Simulation summary

CaFe2S4 (space group I41/amd), at 6 GPa | PBE | change in cell volume: -11.60 %
Al2YLaO6 (space group No. 155), biaxial ε∥ = +0.5%, (0001) plane | MACE-MPA-0 (machine-learned potential) | strain energy per atom: 0.746 meV per atom | mean in-plane stress σ∥ (positive = tensile): 2.199 GPa
Zn2Sr (space group No. 191), at a pressure of 3 GPa | PBEsol (remark: doubtful) | density of states N(E) averaged over approximately EF ± 0.2 eV: 0.723 states/eV per atom
Al2B3N5 (space group R3m), +3% uniaxial strain along [0001] | SevenNet-0 (machine-learned potential) | V/N: 8 Å^3/atom
ordered ZnS0.5Se0.5 (space group No. 160), +2.25% [1-100] uniaxial strain | PET-OMAD-S+D3(BJ) (machine-learned potential) | strain energy per atom: 2.815 meV per atom | uniaxial stress (tension positive): 1.994 GPa
CuAu-ordered GaP0.5As0.5 | PET-OMat-S+D3(BJ) (machine-learned potential) | V/N: 22 Å^3/atom
Ag2CuAl (space group I-4m2) | PBEsol | V/N: 15 Å^3/atom
GaIn4AlSe6, 2D form | PBE | calculated E_gap: 1.5 eV
TiTa2Nb5C4 (space group P3m1) | PBE (remark: doubtful: it includes the strain energy of another functional's geometry) | ΔEf: -0.6 eV/atom
manganese disulfide (space group No. 205) | revPBE | magnetization M: 0.3 μ_B/atom
ordered Ba0.5Ca0.5F2 (space group No. 123) | LDA | electron effective mass: 0.61 m_0
InCdScO4 (space group No. 160), at a pressure of 10 GPa | HSE06 | calculated E_gap: 2.9 eV
WNbO5 (space group No. 38), biaxial ε∥ = -1.2%, (001) plane | PBE | V/N: 14 Å^3/atom
Ga4NiFeLa2 (space group No. 38) | PET-OMat-S (machine-learned potential) | lowest zone-centre optic mode frequency (negative when imaginary): 59.92 cm-1
ZrVS4, 2D form | MACE-MPA-0 (machine-learned potential) | ΔEf: -1.1 eV/atom
silica (space group No. 74), biaxial ε∥ = -0.8%, (100) plane | Tersoff (force field) (remark: without LO-TO splitting) | ω_max(Γ): 1254 cm-1 [lab value: unstrained SiO2 (P42/mnm): highest zone-centre phonon = 966.2 cm⁻¹ (Raman)]